Simulation summary

Q: What does HSE06 give for Ir substituting for Pt (next to 1 Al, 2 Ge, 4 Pt and 4 Sc) in Sc2Pt4AlGe [Amm2] (1 in 12)?
A: The density of states N(E) averaged over approximately EF ± 0.4 eV is 0.257 states/eV per atom.

Q: What does PBE0-1/3 give for chalcopyrite magnesium silicon arsenide?
A: The calculated widest gap in the density of states around EF is 2.917 eV and the calculated gap between the highest occupied and lowest unoccupied levels is 2.917 eV.
Measurements on MgSiAs2 (I-42d) find a band gap of 1.83 eV.

Q: What does r2SCAN give for Sc2RuCo [P4/mmm]?
A: The density of states N(E) averaged over approximately EF ± 0.2 eV is 0.474 states/eV per atom.

Task: estimate the MACE-MPA-0 (machine-learned potential) result for an orthorhombic C2 Ta1 Zr1(010) slab [Pmmn] (4.6 Å film).
Answer: surface energy γ 2.02 J m⁻²

Q: What does r2SCAN give for MgPd5Al2 [Fmmm]?
A: The a is 5.779 Å, the b lattice parameter is 5.785 Å, the length of lattice vector c is 14.09 Å, the ρ_calc is 8.604 g/cm^3, the average nearest-neighbor distance is 2.626 Å and the mean Al–neighbor distance (12 nearest neighbors) is 2.677 Å.

Task: estimate the r2SCAN+rVV10 result for the (010) surface of FeNb2O6 [C2/m] (5.6 Å film).
Answer: CBM depth below vacuum 3.13 eV

Task: estimate the PET-OMAD-S (machine-learned potential) result for tetragonal Bi1 In2 Pd4 Sb1 Zr4 [I-4].
Answer: mean atomic volume 21.2 Å^3/atom

Task: estimate the PET-OMat-S (machine-learned potential) result for Fe9AlGa2 [Immm].
Answer: mean atomic volume 11.8 Å^3/atom

Task: estimate the M08-HX result for Pd substituting for Ni in ilmenite NiTiO3 [R-3] (1 in 8) (remark: not the ground state).
Answer: maximum site-projected spin moment 1.781 μB

Task: estimate the PET-MAD-S 1.6 (machine-learned potential) result for Mg3YLu2Ir2Au [Amm2].
Answer: E_form -0.73 eV atom⁻¹

Task: estimate the r2SCAN result for a monoclinic As1 Ga3 P2(010) slab [Cc] (17.5 Å film).
Answer: calculated Eg 1.28 eV

Q: What does r2SCAN give for an orthorhombic Au2 S4 Sn1 Sr1(010) slab [I222] (7.6 Å film)?
A: The average nearest-neighbor distance is 2.417 Å, the distance between the top and bottom atomic planes of the slab is 7.100 Å and the shortest interatomic contact is 2.321 Å.